{"formula": "orthorhombic AsGa4PSb2", "sg": "Pmm2", "case": "under uniaxial strain of -1.5% in the [010] direction", "xc": "r²SCAN", "mean atomic volume [Å³/atom]": 24.8}
{"formula": "tetragonal Rh3Sn", "sg": "I4/mmm", "case": "(100)-plane biaxial strain: -3%", "xc": "GGA-PBEsol", "remark": "without LO-TO splitting", "highest optical phonon frequency at Γ [cm-1]": 247}
{"formula": "trigonal Ba3Nb2O9Sr", "sg": "P-3m1", "case": "(10-10)-plane biaxial strain: -3%", "xc": "r²SCAN", "mean atomic volume [Å³/atom]": 15.1, "observed": "unstrained Ba3Nb2O9Sr (P63/mmc): volume 16.33 Å³/atom (diffraction)"}
{"formula": "cubic Ca3GaO", "sg": "Pm-3m", "case": "(001) biaxial strain, ε∥ = +1.6%, ε⊥ = 0", "xc": "MACE-MPA-0 (machine-learned potential)", "remark": "without LO-TO splitting", "highest optical phonon frequency at Γ [cm-1]": 265}
{"formula": "BeSnPAs", "sg": "I212121", "xc": "GGA-PBEsol", "E_f [eV per atom]": -0.19}
{"formula": "tetragonal Be4SeTe3", "sg": "P-4m2", "case": "4 GPa", "xc": "r²SCAN", "remark": "without LO-TO splitting", "highest optical phonon frequency at Γ [cm-1]": 584}
{"formula": "monoclinic Se2SnTe2Zr", "sg": "Pm", "xc": "BEEF-vdW", "density of states within about 0.4 eV of the Fermi energy [states/eV per atom]": 0.315}
{"formula": "Li2HgSnSeTe3", "sg": "Cm", "case": "+2.4% uniaxial strain along [010], other dimensions held", "xc": "PET-OMat-S (machine-learned potential)", "minimum optical phonon frequency ω_min at the Γ point (imaginary modes negative) [cm-1]": 32.88}
{"formula": "cubic F6InTa", "sg": "Fm-3m", "xc": "SevenNet-l3i5 (machine-learned potential)", "elastic constant C11 [GPa]": 38.96, "elastic constant C12 [GPa]": 7.92, "elastic constant C44 [GPa]": 0.13}
{"formula": "orthorhombic AuCaCuLa", "sg": "Amm2", "xc": "r²SCAN", "mass per unit volume [g/cm^3]": 7.159, "mean nearest-neighbour distance [angstrom]": 2.907, "length of lattice vector a [angstrom]": 4.669, "b-axis lattice constant [angstrom]": 4.068, "lattice constant c [angstrom]": 10.73, "avg. NN distance at the Au site (9 neighbors) [angstrom]": 3.052}
{"formula": "triclinic AlCu2InS2Se2", "sg": "P1", "xc": "HISS", "me* [m0]": 0.20}
{"formula": "AlBN2", "sg": "P-4m2", "case": "-4.5% uniaxial strain along [100]", "xc": "r²SCAN", "lattice constant c [angstrom]": 8.313, "mass per unit volume [g/cm^3]": 3.522, "mean nearest-neighbour distance [angstrom]": 1.683, "shortest center-to-vertex distance in the B coordination polyhedron [angstrom]": 1.597, "maximum first-shell B–neighbour separation r_max [angstrom]": 1.652, "⟨ε⊥⟩ [%]": 0.637}
{"formula": "orthorhombic Al3As2P", "sg": "Imm2", "case": "(001)-plane biaxial strain: +3%", "xc": "PET-OMat-S (machine-learned potential)", "mean atomic volume [Å³/atom]": 23.3}
{"formula": "trigonal S2Se3TeZr3", "sg": "P3m1", "xc": "DFT-LDA", "mean atomic volume [Å³/atom]": 23.5}
{"formula": "tetragonal Al3MoNbTi3", "sg": "P4mm", "xc": "r²SCAN", "E_f [eV per atom]": -0.25}
{"formula": "orthorhombic AuCaLi", "sg": "Imm2", "case": "1.5 GPa", "xc": "PET-OMat-S (machine-learned potential)", "mean atomic volume [Å³/atom]": 21.5}